First-principles data

Within r2SCAN, trigonal In5GaSb5As (space group P3m1, no. 156) (-0.75% isotropic strain within the (0001) plane) is found to have a perpendicular strain ε⊥ along the (0001) normal of 0.414 %.
As measured, SrB2S4 (R-3) has a volume of 21.93 Å³/atom (diffraction). orthorhombic SrB2S4 (space group Cccm, no. 66) was studied in PBEsol, where its atomic volume equals 18.9 Å³ per atom.
Within r2SCAN, Cu2Pd2In3Sn (space group Pmm2) (remark: doubtful: the result may have an error that comes from the set-up or the analysis) is found to have a mean first-shell distance ⟨R⟩ for the Pd site of 2.865 Å.
cubic Cu3IrCd8 (space group Pm-3m, no. 221) was studied in BEEF-vdW (remark: without LO-TO splitting), where its highest-frequency Γ mode without LO–TO splitting equals 152 cm-1.
Within HSE06, monoclinic MgAg2MnO4 (space group P2/m, no. 10) (-1.5% isotropic strain within the (001) plane) is found to have a unit-cell parameter a of 5.145 Å, a cell parameter along the b axis of 2.924 Å, a c lattice constant of 6.417 Å, a ρ of 6.440 g/cc, a ⟨dNN⟩ of 1.957 Å and a minimum first-shell coordination distance d_min of Ag of 2.076 Å.
Within rev-vdW-DF2, monoclinic NbPt2S4Se2 (space group C2/m, no. 12) (at p = 4.5 GPa) is found to have a calculated electronic band gap of 0.00 eV.
orthorhombic ordered Cd0.5Zn0.5Te (space group Pna21, no. 33) was studied in Stillinger-Weber (force field), where its atomic volume equals 31.1 Å³ per atom.
Within HSE06, FePTe (space group P21/c) is found to have an atomic volume of 16.2 Å³ per atom.
Within vdW-DF2, rhombohedral ordered In0.5Ga0.5Se0.5Te0.5 (space group R3m, no. 160) is found to have a ΔEf of -0.42 eV atom⁻¹.
Within PBEsol, rhombohedral Sr2BiI (space group R-3m, no. 166) (P2/m configuration, 50% heteroatomic pairs) is found to have an atomic volume of 39.4 Å³ per atom.
Within HISS, monoclinic Co4Ge (space group C2/c, no. 15) (ferromagnetic configuration) is found to have a calculated electronic band gap of 0.00 eV.
Experiment gives YOF (R-3m) a volume of 13.10 Å³/atom (diffraction). Within PBEsol+U, tetragonal YOF (space group P4/nmm, no. 129) is found to have an atomic volume of 13.1 Å³ per atom.